formula	symmetry	case	functional	atomic volume [Å3/atom]	measured
ordered In₀.₅Al₀.₅As₀.₅Sb₀.₅	R3m	-	r²SCAN+D3(BJ)	28.3	-
Cu	Fm-3m	at 9 GPa	GGA-PBE	11.4	Cu (Fm-3m) at ambient pressure: volume 11.81 Å³/atom (diffraction)
Al4N3P	Pm	+1% biaxial strain in the (001) plane	GGA-PBE	12.9	-
bismuth ruthenium oxide BiRuO₃	R3c	+0.75% uniaxial strain along [0001]	SevenNet-l3i5 (machine-learned potential)	12.8	-
Mo1 Se2 Te2 Ti1	P3m1	-	r²SCAN+D3(BJ)	23.7	-
scandium tantalum bismuth nitride Sc₂TaBiN₄	P6̄m2	+1.5% uniaxial strain along [1-100]	GGA-PBE	12.5	-
ordered GaP₀.₂₅As₀.₅Sb₀.₂₅	Pm	-1.2% biaxial strain in the (001) plane	GGA-PBE	24.0	-
intermetallic Li₄Mg₂PbSn	R3̄m	-	SevenNet-l3i5 (machine-learned potential)	19.2	-